DFT results

[DFT-r2SCAN] monoclinic Y2ScIn3N6 (Pm, no. 6): volume = 15.3 Å³ per atom
[DFT-PBE] tetragonal lanthanum aluminum germanide (LaAlGe) (I4_1md, no. 109), (110)-oriented surface, 7.7-Å-thick slab: surface energy = 0.95 J/m²
[DFT-PBE] ZrAl3 (C2/m), neutral Zr vacancy, 32-atom cell: density of states within about 0.4 eV of the Fermi level = 0.312 states/eV per atom
[DFT-r2SCAN] PbSb2O6-type strontium metaantimonate(11-20) slab, 10.7-Å-thick slab: calculated band gap = 2.45 eV [experiment: bulk SrSb2O6 (P-31m): band gap 5.0 eV (powder, optical)]
[DFT-PBE] tetragonal Ba2HfTaO6 (P4/mmm, no. 123), phosphorus substitutional on oxygen (PO) (next to 1 Hf and 1 Ta), substituted fraction x = 1/18 (remark: doubtful): substitution energy = 5.47 eV
[DFT-PBEsol] rhombohedral Ge3Sn3N8 (R-3m, no. 166), bismuth substitutional on tin (BiSn), substituted fraction x = 1/6: substitution energy = 3.08 eV
[DFT-PBE] tetragonal Mn2NiAu (P4/mmm, no. 123): volume = 14.5 Å³ per atom
[DFT-PBEsol] rhombohedral zinc germanium nitride (ZnGeN2) (R-3m, no. 166), neutral germanium-site vacancy (VGe), 28-atom supercell, elemental reference states (remark: doubtful): formation energy = 4.85 eV
[DFT-r2SCAN] rhombohedral In3GaAlSb5 (R3m, no. 160), lead substitutional on indium (PbIn) (site 2 of 3), substituted fraction x = 1/12: substitution energy = 1.07 eV
[HSEsol] zincblende mercury telluride(110) slab, 6.9-Å-thick slab: electron affinity = 3.97 eV [experiment: HgTe (F-43m): electron affinity 5.5 eV]
[DFT-PBE] monoclinic Cd3HgS2Se2(010) slab (Cm, no. 8), 8.6-Å-thick slab: mean distance to the nearest neighbour = 2.555 Å, distance between the film's outermost nuclei = 7.030 Å, shortest distance between two atoms = 2.478 Å
[DFT (LDA)] LaPb3 (P4/mmm), neutral H interstitial, under +1% of biaxial strain in the (001) plane, 32-atom cell, La-rich (remark: doubtful: it includes the strain energy of another functional's geometry): formation energy = 0.39 eV
[DFT-PBE] trigonal Hf2Zr2CN3 (P-3m1, no. 164), neutral zirconium-site vacancy (VZr), 32-atom supercell, elemental reference states (remark: doubtful: it includes the strain energy of another functional's geometry): formation energy = 4.50 eV
[DFT-r2SCAN] CuPt-ordered InGaAs2 (R3m, no. 160), tin substitutional on indium (SnIn), substituted fraction x = 1/7 (remark: doubtful): substitution energy = 1.17 eV
[DFT-PBE] monoclinic RuCo5(001) slab (P2/m, no. 10), 18.6-Å-thick slab: mean distance to the nearest neighbour = 2.485 Å, distance between the film's outermost nuclei = 16.57 Å, shortest distance between two atoms = 2.461 Å
[MACE-MPA-0 (machine-learned potential)] monoclinic GeSi4(100) slab (C2/m, no. 12), 5.6 Å film with H-terminated surfaces: surface energy relative to the bulk and H2 molecules = 0.213 J/m²